BP (Fmm2) by LDA => energy of formation 0.02 eV per atom [lab value: BP (F-43m): formation enthalpy = -115 kJ/mol (give or take 0.024, from β-rhombohedral boron and white phosphorus, at 298 K, by fluorine combustion calorimetry)]